## GaInLi₂S₄ (I-4)
r2SCAN results
calculated band gap: 3.1 eV

## Mn₄Si₃SnY₂ (Amm2)
HSE06 results
calculated band gap: 0.0 eV

## O₂Si (Cc), (010) in-plane biaxial strain of +0.8%
MACE-MPA-0 (machine-learned potential) results
V/N: 16 A^3/atom
experiment: unstrained O2Si (Cc): volume = 14.74 Å³/atom (diffraction)

## Zr3PdAu5Al3 (Imm2)
r2SCAN results
wavenumber of the lowest-lying optical phonon at the Brillouin zone centre (negative if imaginary): 28.20 cm-1

## NiV (P2₁/m), under uniaxial strain of -1.6% in the [010] direction
HSE12s results
wavenumber of the lowest-lying optical phonon at the Brillouin zone centre (negative if imaginary): 119.2 cm-1

## SSeTi (P-3m1)
LDA results
electronic density of states near the Fermi level (within about 0.2 eV): 0.294 states/eV per atom

## Zr3S3Se2Te (P3m1), -0.8% biaxial strain in the (0001) plane
r2SCAN+D3(BJ) results
wavenumber of the lowest-lying optical phonon at the Brillouin zone centre (negative if imaginary): 21.88 cm-1

## Ba2Ag2SeTeF2 (P4mm)
PET-MAD-S 1.6 (machine-learned potential) results
elastic stiffness coefficient c44: 27.35 GPa
ν_VRH: 0.294
longitudinal sound velocity vl (polycrystalline): 3.490 km/s
polycrystalline transverse sound velocity: 1.886 km/s
ΘD (elastic): 217.8 K

## Ba₃Bi₄Cu₂Mg₂ (P-3m1)
PBEsol results
bulk modulus K: 39 GPa

## Br₂Ge₄O₂S (C2/m)
evGW0@r2SCAN results
calculated band gap: 2.0 eV

## Li3CuCl4 (I-42m)
r2SCAN results
bulk modulus K: 31 GPa

## Cl₂O₂Pb₂Zn (C2/m)
r2SCAN+rVV10 results
V/N: 20 A^3/atom